Simulation summary

compound & space group & system & theory & remark & result & experimental value \\
\hline
AlInN2 & I-42d & - & GLLB-SC & - & calculated min. direct gap 2.618 eV & Al0.5In0.5N (alloy, wurtzite, P63mc): optical gap 2.56 eV (film, sputtered on sapphire, degenerate n-type 10^20-10^21 cm-3, Burstein-Moss shifted) \\
γ-trisilicon tetranitride & Fd-3m & - & PBE & - & calculated band-gap energy 3.41 eV & band gap 5.05 eV (γ, spinel) \\
TiNbO4 & Cmmm & - & PBE & - & density of electronic states g(E) within roughly 0.2 eV on either side of the Fermi level 0.600 states/eV per atom & - \\
antifluorite dimagnesium plumbide & - & - & PBE & - & density of electronic states g(E) within roughly 0.2 eV on either side of the Fermi level 0.100 states/eV per atom & - \\
alpha-PbO2-type SnO2 & Pbcn & - & r2SCAN+rVV10 & - & calculated band-gap energy 1.94 eV & SnO2 (Pbcn): band gap 3.74 eV (film, optical transmission) \\
Sr3HfSn2O9 & P4/mmm & - & PBE & - & calculated band-gap energy 2.07 eV & - \\
cubic spinel CuO4Rh2 & - & at 9 GPa & PW91+U & - & net magnetization 0.11 μ_B/atom & - \\
C2Co3Mg2Ni3 & P-4m2 & - & PET-OMat-S (machine-learned potential) & - & volume per atom 10.9 Å^3/atom & - \\
BaCuF4 & Cmc21 & +3% biaxial strain in the (001) plane & PBE & - & lattice parameter a 4.427 Å; lattice constant b 15.08 Å; cell parameter along the c axis 5.605 Å; density 4.913 g cm⁻³; avg. NN distance rNN 2.131 Å; shortest Cu nearest-neighbour distance 1.964 Å & BaCuF4 (Cmc21): a = 4.476, b = 13.972, c = 5.551 Å (on the paper's own axes) \\
As7Ga8P & P3m1 & -2.4% biaxial strain in the (0001) plane, other dimensions held & LDA & - & E(ε) − E(0) 16.60 meV/atom; average of the two in-plane principal stresses (tension taken as positive) -5.224 GPa & - \\
Si4Sn & R3m & - & SevenNet-0 (machine-learned potential) & - & volume per atom 22.8 Å^3/atom & - \\
B2MgO6Sn & R-3 & - & PBE & - & formation energy from the elements -2.27 eV atom⁻¹ & - \\
Co6MoTa & P-6m2 & - & SCAN & - & formation energy from the elements -0.01 eV atom⁻¹ & - \\
Ge8S2Se5Te & Pm & -1% uniaxial strain along [100] & LDA & - & calculated band-gap energy 0.54 eV & - \\
GeSSe & - & 2D sheet & PW91 & doubtful & conduction band minimum below the vacuum level 5.97 eV & - \\
GeTi & F-43m & - & GW (G0W0@PBE) & doubtful: the step to a band edge, which was taken from another method's bands, may not hold here & calculated min. direct gap 0.441 eV & - \\
Fe2MnNi9 & P-3m1 & +3% biaxial strain in the (0001) plane, other dimensions held & PBEsol & - & net magnetization 1.22 μ_B/atom & - \\
CsCl-type CaTl & Pm-3m & - & PBE & - & density of electronic states g(E) within roughly 0.2 eV on either side of the Fermi level 0.490 states/eV per atom; mean magnitude of the group velocity on the Fermi surface 9.065 10⁵ m/s; Drude plasma energy ħω_p averaged over directions 6.407 eV; mean ρ0 × λ over crystal directions 11.71 10⁻¹⁶ Ω m² & - \\
zinc(II) oxide (ZnO) & P63/mmc & - & rigid-ion Morse (force field) & doubtful: it includes the strain energy of another functional's geometry & energy relative to wurtzite 338.7 meV/atom & - \\
As2CdLaLi & Pmmm & at 5 GPa & SevenNet-0 (machine-learned potential) & doubtful: it relaxed to a cell whose proportions differ from the given one's by over 8% & volume per atom 20.9 Å^3/atom & - \\
Al4As2PSb & R3m & - & MACE-MPA-0 (machine-learned potential) & - & elastic constant C44 30.12 GPa; Hill-averaged Poisson ratio 0.309; HV (empirical estimate) 5.003 GPa; longitudinal sound speed in the polycrystalline material 5.799 km s⁻¹; polycrystalline transverse sound velocity 3.051 km s⁻¹; ΘD (elastic) 352.4 K & - \\
HfO9Pb3Ti2 & Cmmm & - & PBE & - & volume per atom 13.2 Å^3/atom & - \\
MoSe4W & P-6m2 & -1.6% biaxial strain in the (0001) plane & GFN1-xTB (tight binding) & - & me* 0.67 m_0 & - \\
Hf2ZrVSe8 & P-3m1 & +1% biaxial strain in the (0001) plane & PBE+D3(BJ) & - & volume per atom 23.2 Å^3/atom & - \\